{"formula": "InAl3PAs3", "sg": "Pmm2, No. 25", "case": "-3% axial strain along [010] at fixed cross-section", "xc": "hybrid DFT (HSE06)", "computed E_g [eV]": 1.7}
{"formula": "TaHfV2N4", "sg": "Pmm2, No. 25", "xc": "r²SCAN+SOC", "volume per atom [Å³/atom]": 10}
{"formula": "TiPt2In", "sg": "P4/mmm", "xc": "DFT (PBEsol)", "DOS within ~0.2 eV of E_F [states/eV per atom]": 0.703, "average v_F [10⁵ m/s]": 3.279, "direction-averaged Drude plasma frequency [eV]": 3.988, "ħω_p,ab [eV]": 4.161, "intraband plasma frequency ω_p (E ∥ c) [eV]": 3.617, "direction-averaged ρλ [10⁻¹⁶ Ω m²]": 12.98}
{"formula": "TaNbCo4Al6", "sg": "I4/mmm", "case": "+1% biaxial strain in the (100) plane", "xc": "PET-OMAD-S (machine-learned potential)", "min. optical phonon freq. at Γ (imag. as negative) [cm-1]": 113.5}
{"formula": "InAl2P2As", "sg": "P3m1, No. 156", "case": "under biaxial strain of +3% in the (10-10) plane", "xc": "DFT (PBEsol)", "strain energy [meV/atom]": 17.59, "average in-plane stress (tensile positive) [GPa]": 4.014}
{"formula": "Sr2CuO4", "sg": "I4/mmm, No. 139", "xc": "RPA@r²SCAN", "heat of formation [eV per atom]": -2.0}
{"formula": "molybdenum dinitride (MoN2)", "sg": "P-6m2, No. 187", "case": "under biaxial strain of -1% in the (0001) plane", "xc": "B1WC", "volume per atom [Å³/atom]": 9}
{"formula": "TiCoNiZn", "sg": "F222, No. 22", "xc": "hybrid DFT (HSE06)", "frequency of the highest optical mode at Γ in the computed cell [cm-1]": 309.2}
{"formula": "Cs2AlCl5", "sg": "P4/mmm, No. 123", "xc": "SCAN", "volume per atom [Å³/atom]": 33}
{"formula": "Ti2WAl9", "sg": "Fmmm, No. 69", "xc": "DFT (PBEsol)", "computed E_g [eV]": 0.0}
{"formula": "strontium pyroniobate (Sr2Nb2O7)", "sg": "C2/m, No. 12", "xc": "DFT (LDA)", "heat of formation [eV per atom]": -3.2}
{"formula": "YbMn2Sb2", "sg": "P-3m1, No. 164", "xc": "vdW-DF2", "remark": "doubtful: the gap is so narrow that the bands may be crossed or inverted; 4f levels left out", "computed E_g [eV]": 0.1, "experiment": "band gap = 0.4 eV (single crystal, thermal activation of resistance)"}
{"formula": "GdSnN", "sg": "P4/nmm, No. 129", "case": "at p = 0.5 GPa", "xc": "mBEEF", "DOS within ~0.2 eV of E_F [states/eV per atom]": 0.435, "spin polarisation in the vicinity of the Fermi level [%]": 19.91, "largest atomic spin magnetic moment [μ_B]": 6.808}
{"formula": "ordered Hf1.5Zr0.5N", "sg": "Amm2, No. 38", "xc": "optB86b-vdW", "heat of formation [eV per atom]": -1.4}
{"formula": "gallium(II) sulfide (GaS)", "sg": "R-3m, No. 166", "xc": "PBEsol+D3(BJ)", "computed minimum direct band gap [eV]": 1.490, "experiment": "GaS (3-layer polytype, R-3m): band gap = 2.55 eV (film, room-temperature photoluminescence)"}
{"formula": "CsBe4P3", "sg": "P4/mmm, No. 123", "case": "+2% axial strain along [100] at fixed cross-section", "xc": "DFT (PBEsol)", "remark": "without LO-TO splitting", "top zone-centre optical mode [cm-1]": 600}
{"formula": "La2Co2AlSi", "sg": "P4mm, No. 99", "xc": "RPA@r²SCAN", "heat of formation [eV per atom]": -0.5}
{"formula": "RbMg4Sb3", "sg": "P4/mmm, No. 123", "case": "at p = 4 GPa", "xc": "DFT (r2SCAN)", "volume per atom [Å³/atom]": 28}
{"formula": "Pt2AuAl", "sg": "P4/mmm, No. 123", "case": "cell parameters taken from Pt2CuAl", "xc": "DFT (PBEsol)", "remark": "doubtful", "average v_F [10⁵ m/s]": 3.497}
{"formula": "Ge2SSe2Te", "sg": "P3m1, No. 156", "xc": "r²SCAN+rVV10", "min. optical phonon freq. at Γ (imag. as negative) [cm-1]": 23.87}
{"formula": "hafnium triselenide (HfSe3)", "sg": "P21/m, No. 11", "case": "-0.75% uniaxial deformation along [010]", "xc": "r²SCAN+D3(BJ)", "volume per atom [Å³/atom]": 23}
{"formula": "YNiSi", "sg": "P63/mmc, No. 194", "xc": "PET-OMat-S (machine-learned potential)", "elastic modulus C44 [GPa]": 48.75, "ν (Hill average)": 0.334, "longitudinal wave speed c_L in a polycrystal [km s⁻¹]": 5.290, "polycrystalline transverse sound velocity [km s⁻¹]": 2.640, "Debye temperature Θ_D from the average sound velocity [K]": 335.3}
{"formula": "MgCdGe2P4", "sg": "I-4", "xc": "DFT (r2SCAN)", "remark": "doubtful", "CBM effective mass [m₀]": 0.39}
{"formula": "6H-zinc(II) sulfide", "sg": "P63mc, No. 186", "case": "at p = 3 GPa", "xc": "DFT (r2SCAN)", "min. optical phonon freq. at Γ (imag. as negative) [cm-1]": 42.20, "direction-averaged optical dielectric constant": 5.431, "long-wavelength index of refraction (isotropic average)": 2.330, "optical birefringence (extraordinary minus ordinary)": 0.009, "experiment": "ZnS (sphalerite, F-43m) at ambient pressure: refractive index = 2.37 (at 589 nm, mineral); ZnS (wurtzite, P63mc) at ambient pressure: size of the birefringence = 0.004 (single crystal, at 1400 nm); ZnS (zincblende, F-43m) at ambient pressure: electronic permittivity = 5.14"}